DFT results

Task: estimate the PBE+U result for gadolinium manganite (Pnma).
Answer: ΔEf -2.98 eV/atom

Task: estimate the DFT (r2SCAN) result for Zn5CdS6 (P3m1) (at 1.5 gigapascals).
Answer: atomic volume 20.1 Å³ per atom

Q: What does DFT-PBEsol give for cubic perovskite CsCaF3 (Pm-3m) (+1.12% shear strain between [110] and [001])?
A: The static relative permittivity is 9.6.

Task: estimate the DFT-PBE result for Ti4Zr5HfSi6 (Amm2).
Answer: maximum first-shell bond length around silicon 3.101 Å

Task: estimate the rSCAN result for VCoSi (F-43m) (remark: doubtful).
Answer: direction-averaged hole mass mh (harmonic mean) 0.723 m_0

Q: What does DFT-PBE give for PtPdSi2 (P21/m)?
A: The atomic volume is 15.2 Å³ per atom.

Q: What does hybrid DFT (HSE06) give for MgCO3 (R-3c) (on the lattice of MgSiO3)?
A: The computed minimum direct band gap is 7.384 eV.

Q: What does DFT-PBEsol give for ordered Ga0.5Al1.5O3 (R-3)?
A: The atomic volume is 9.4 Å³ per atom.

Q: What does PET-OMAD-S (machine-learned potential) give for Ta5Ge3 (I4/mcm) (-1% biaxial strain in the (001) plane)?
A: The atomic volume is 16.1 Å³ per atom.

Q: What does r2SCAN+D3(BJ) give for Ga5AlN6 (P-6m2) (remark: doubtful)?
A: The direction-averaged hole mass mh (harmonic mean) is 1.855 m_0.

Q: What does DFT-PBE give for Al7Ni2Y3 (R-3m)?
A: The largest single-site spin moment (m_max) is 0.000 μ_B.

Q: What does DFT-PBE give for copper thiochromite (C2/m) (remark: not the ground state)?
A: The density of electronic states g(E) within roughly 0.2 eV on either side of the Fermi level is 0.483 states/eV per atom, the spin polarisation in the vicinity of the Fermi level is -26.76 %, the largest single-site spin moment (m_max) is 1.298 μ_B and the energy per atom referenced to the Fd-3m structure is 133.2 meV per atom.

Task: estimate the MACE-MPA-0 (machine-learned potential) result for KTiPCl (R3m).
Answer: atomic volume 23.3 Å³ per atom

Q: What does DFT (r2SCAN) give for Pb2TeS (R-3m)?
A: The atomic volume is 30.5 Å³ per atom.

Q: What does SevenNet-l3i5 (machine-learned potential) give for ZnCdMgO3 (Cm) (+3% (001) biaxial strain)?
A: The atomic volume is 14.1 Å³ per atom.

Q: What does DFT (LDA) give for rock-salt tin antimonide (Fm-3m) (-1% uniaxial deformation along [001])?
A: The density of electronic states g(E) within roughly 0.2 eV on either side of the Fermi level is 0.429 states/eV per atom, the Fermi velocity averaged over the Fermi surface is 13.82 10⁵ m/s, the ΔE vs. the undeformed cell is 1.557 meV per atom and the σ (uniaxial, tension positive) is -1.585 GPa.

Q: What does DFT-PBE give for strontium magnesium tungstate (I4/m) (-1% uniaxial deformation along [001]) (remark: doubtful)?
A: The electron effective mass m* is 1.22 m_0.

Task: estimate the DFT-PBE result for InCa (Pm-3m) (-1% uniaxial deformation along [111]).
Answer: atomic volume 28.8 Å³ per atom

Experimentally, unstrained TiO2 (rutile, P42/mnm) has a static permittivity of 85 (ceramic).
Q: What does DFT-PBE give for TiO2-II (Pbcn) (-1.5% biaxial strain in the (010) plane)?
A: The static relative permittivity is 61.7.

Q: What does DFT (LDA) give for ordered Zr0.5Ti0.5Si (Cmmm)?
A: The ΔEf is -0.60 eV/atom.

Q: What does DFT (r2SCAN) give for Ta2WMo3 (Amm2) (+4.5% shear strain between [001] and [100])?
A: The density of electronic states g(E) within roughly 0.2 eV on either side of the Fermi level is 0.485 states/eV per atom, the ΔE vs. the undeformed cell is 12.16 meV per atom and the shearing stress is 5.245 GPa.

Task: estimate the DFT-PBE result for CdGe2Br6 (P-3m1).
Answer: electron effective mass m* 0.35 m_0

Experimentally, W2C (P-31m) has a Poisson's ratio of 0.286 (polycrystal). Experimentally, W2C (β) has a Young's modulus of 420 GPa.
Task: estimate the PET-OMAD-S (machine-learned potential) result for anti-CdI2-type tungsten semicarbide.
Answer: modulus of rigidity (Hill average) 114.5 GPa, E_VRH 305.8 GPa, energy per atom referenced to the Pbcn structure 59.62 meV per atom, isotropic Poisson ratio (VRH) 0.336, aggregate compressional wave velocity VP 5.218 km s⁻¹ and transverse elastic wave velocity in the polycrystal 2.594 km s⁻¹

Task: estimate the GFN1-xTB (tight binding) result for Ge3Si5 (Cmm2) (at 2 GPa).
Answer: lowest ω_opt(Γ) (< 0 if imaginary) 66.17 cm-1

Task: estimate the DFT (LDA) result for dicobalt silicide (Fm-3m) (ferromagnetic).
Answer: magnetic moment per atom 0.16 μ_B/atom

Task: estimate the PBE+D3 result for a sheet of ordered GaSe0.5S0.5 (remark: doubtful).
Answer: E_vac − E_VBM 6.04 eV

Task: estimate the EAM (force field) result for CoAu3 (Pm-3m) (remark: not the ground state).
Answer: lowest ω_opt(Γ) (< 0 if imaginary) 84.75 cm-1

Q: What does PET-MAD-S 1.6 (machine-learned potential) give for Al2YLaO6 (R32) (-1% uniaxial deformation along [0001])?
A: The ΔE vs. the undeformed cell is 1.202 meV per atom and the σ (uniaxial, tension positive) is -3.678 GPa.

Experiment gives unstrained Bi2Te3 (R-3m) a highest zone-centre phonon of 132.1 cm⁻¹ (Raman).
Task: estimate the PET-OMAD-S+D3(BJ) (machine-learned potential) result for Bi2Te3 (R-3m) (-1.6% biaxial strain in the (0001) plane) (remark: without LO-TO splitting).
Answer: maximum zone-center phonon frequency (no LO-TO splitting) 143 cm-1

Q: What does SevenNet-l3i5 (machine-learned potential) give for Y2O3 (P42/nnm)?
A: The energy per atom referenced to the P42/mcm structure is 146.0 meV per atom.

Task: estimate the MACE-MPA-0 (machine-learned potential) result for SnGe2Te3 (Cm).
Answer: ΔEf -0.17 eV/atom

When SnO (P4/nmm) is measured, the formation enthalpy is -280.7 kJ/mol (298 K).
Task: estimate the DFT (r2SCAN) result for stannous oxide (Cmc2_1) (remark: doubtful: it includes the strain energy of another functional's geometry).
Answer: ΔEf -1.24 eV/atom